[PBE] W2MoCrN4 [P3m1, no. 156], (10-10) in-plane biaxial strain of +2% (remark: doubtful): density of states N(E) averaged over approximately EF ± 0.2 eV = 0.492 states/eV per atom, E(ε) − E(0) = 17.39 meV per atom, mean in-plane stress σ∥ (positive = tensile) = 13.94 GPa
[PBE] ZnSnO3 [P2/c], -3% biaxial strain in the (001) plane: longest center-to-vertex distance in the Zn coordination polyhedron = 2.347 Å, strain component in the direction normal to (001) = 1.992 %
[MACE-MPA-0 (machine-learned potential)] Mo3Ir [Pm-3n]: atomic volume = 15.2 Å³/atom
[TPSS] CuSbF4 [R-3m]: me* = 1.06 m_e
[PET-OMAD-S (machine-learned potential)] Bi3Sb3Se2STe6, sheet, +4.5% uniaxial strain in its plane, at right angles to a shortest lattice vector, other dimensions held: E(ε) − E(0) = 8.014 meV per atom, uniaxial stress as force per unit width (positive for tension) = 1.821 N/m
[PET-OMat-S (machine-learned potential)] AgCuNiSn [F-43m, no. 216]: lowest Γ-point phonon frequency excluding acoustic modes (imaginary reported as negative) = 107.3 cm-1
[PBEsol] rock-salt InN [Fm-3m] (remark: doubtful): density of states N(E) averaged over approximately EF ± 0.2 eV = 0.020 states/eV per atom
[HSE06@PBE] berlinite (aluminum phosphate) [P3_221, no. 154], uniaxial strain ε = -4.5% along [11-20]: calculated Eg = 7.69 eV; vs measured: unstrained AlPO4 (phase not stated): optical gap = 8.1 eV
[PET-OMat-S (machine-learned potential)] rhombohedral germanium telluride, (0001) in-plane biaxial strain of -1.5%: atomic volume = 28.1 Å³/atom; vs measured: unstrained GeTe (Fm-3m): volume = 27.27 Å³/atom (diffraction)
[PBE] PbSn3O4, two-dimensional (2D) nanosheet (remark: doubtful): ionisation energy = 4.66 eV
[r2SCAN] 8H-silicon carbide [P6_3mc, no. 186], uniaxial strain ε = -1.5% along [0001]: atomic volume = 10.2 Å³/atom; vs measured: unstrained SiC (8-layer polytype, P63mc): volume = 10.34 Å³/atom (diffraction)
[PBEsol] Ge6Si5C [P3m1, no. 156]: density of states N(E) averaged over approximately EF ± 0.4 eV = 0.093 states/eV per atom
[PBE] L12 Ni3Fe [Pm-3m, no. 221]: Debye characteristic temperature from elastic data = 500.4 K; vs measured: Ni3Fe (phase not stated): Debye temperature = 400 K (calorimetric, approximate value, specific heat)
[PBE] Ti2TaNbSi2Ge2 [Pmm2], +2% biaxial strain in the (010) plane, other dimensions held: average nearest-neighbor distance = 2.631 Å, shortest Ti nearest-neighbour distance = 2.588 Å, longest center-to-vertex distance in the Ti coordination polyhedron = 3.100 Å
[PBEsol] Ta3Nb3Zn4 [Amm2]: atomic volume = 16.2 Å³/atom
[PBE] Ga3Sc2AlPN5 [P3, no. 143], (11-20) in-plane biaxial strain of +4.5%: direction-averaged hole mass mh (harmonic mean) = 0.430 m_e
[GW (G₀W₀@PBE)] α-germanium selenide, (100) in-plane biaxial strain of -0.8%: calculated min. direct gap = 1.055 eV; vs measured: unstrained GeSe (Pnma): smallest direct gap = 1.15 eV (single crystal, room-temperature absorption)
[r2SCAN] La3VO6 [Cmc2_1, no. 36]: largest local spin magnetic moment μ_spin = 1.780 Bohr magnetons
[PBE] ordered Hf0.25Zr0.75N [Pm-3m, no. 221]: density of states N(E) averaged over approximately EF ± 0.2 eV = 0.328 states/eV per atom
[HSEsol] Zn4SnSiO8 [F-43m], +2.4% shear strain between [110] and [001]: calculated min. direct gap = 3.202 eV
[PBE] Si5GeSb8 [Pm]: atomic volume = 33.2 Å³/atom
[PBEsol] HfTiOs2As2 [Amm2, no. 38], (100) in-plane biaxial strain of +1% (remark: doubtful: the average over energy may be far from the value at the Fermi level itself, and can even change the other way): density of states N(E) averaged over approximately EF ± 0.4 eV = 0.583 states/eV per atom
[MACE-MPA-0+D3(BJ) (machine-learned potential)] Ce3SnO8 [C2/m, no. 12]: bulk modulus K = 186 GPa
[SevenNet-0 (machine-learned potential)] La2MnCoSi2 [P-4m2] (remark: without LO-TO splitting): highest phonon wavenumber at q = 0 (without LO–TO splitting) = 364 cm-1
[MACE-MPA-0 (machine-learned potential)] B4 magnesium selenide: C44 = 16.90 GPa, ν_VRH = 0.335, longitudinal sound speed in the polycrystalline material = 4.761 km s⁻¹, vt (polycrystal) = 2.375 km s⁻¹, Debye characteristic temperature from elastic data = 264.0 K
[PET-OMat-S (machine-learned potential)] Ag2Sb [P4/nmm, no. 129]: atomic volume = 21.5 Å³/atom
[rSCAN] Sr2AlNbO6 [P4/mmm]: direction-averaged hole mass mh (harmonic mean) = 1.274 m_e
[revPBE+D3(BJ)] BaHg2SnO5 [P3m1, no. 156]: calculated Eg = 0.00 eV
[HSE06] Ba2TiSnO6 [P4/mmm, no. 123]: calculated min. direct gap = 4.095 eV
[PBEsol] Pb3ZrTi2O9 [Pmm2, no. 25]: atomic volume = 13.3 Å³/atom
[PBEsol] ordered Na0.6Li0.4F [R-3m, no. 166]: ΔEf = -2.78 eV per atom
[PBEsol] InGa4P3As2 [R3m, no. 160], (10-10) in-plane biaxial strain of -2%: direction-averaged hole mass mh (harmonic mean) = 0.160 m_e, E(ε) − E(0) = 9.058 meV per atom, mean in-plane stress σ∥ (positive = tensile) = -3.244 GPa